Compound; Space group; Case; Functional; Remark; Calculated E_g^dir [eV]; experiment
Cd3PbS4; Amm2; -; HSE; -; 2.382; -
LuScTa2O8; P2; -3% uniaxial strain along [001], other dimensions held; GGA-PBE; -; 4.199; -
CsKFCl; P4/mmm; constrained to the CsRbFCl lattice; HSE06@PBE; -; 6.152; -
ordered MoSe1.5Te0.5; P3m1; -3% (0001) biaxial strain, out-of-plane dimension fixed; GW (G0W0 from PBE); doubtful; 0.828; MoSe1.5Te0.5 (alloy, P63/mmc): optical gap = 1.42 eV (1 layer, photoluminescence peak)